- α-LiGaO2 (R-3m): PET-OMAD-S (machine-learned potential) volume 8.8 A^3/atom [experiment: LiGaO2 (Pna21): volume = 10.75 Å³/atom (diffraction)]